Calculated properties

GGA-PBE run on L10 FeNi [P4/mmm] finished: net magnetic moment = 1.7 μB/atom; vs lab value: Fe0.5Ni0.5 (alloy, Fm-3m): saturation moment per atom 1.69 μB (experimental value quoted from Swartzendruber et al.)
GGA-PBE run on (110) B2 Co1 Fe3 surface [Fmm2], 3.6 Å thick layer finished: net magnetic moment = 1.3 μB/atom
DFT-LDA run on (100) Co1 Fe2 Ni1 surface [Imm2], 3.7 Å thick layer finished: net magnetic moment = 2.1 μB/atom
GGA-PBEsol run on (10-10) Fe1 Se1 surface [P6_3/mmc], 12.9 Å thick layer finished: net magnetic moment = 1.0 μB/atom
GGA-PBE run on Mn1 Nb1 [Cmmm] finished: net magnetic moment = 0.3 μB/atom
GGA-PBE run on Al1 Fe1, slab cut parallel to the (110) plane, ca. 8 Å thick finished: net magnetic moment = 0.7 μB/atom
DFT-LDA run on (010) O4 Ta1 Ti1 surface [Cmmm], 13.6 Å thick layer finished: net magnetic moment = 0.1 μB/atom
GGA-PBE run on CoPdNi [I4mm] finished: net magnetic moment = 0.9 μB/atom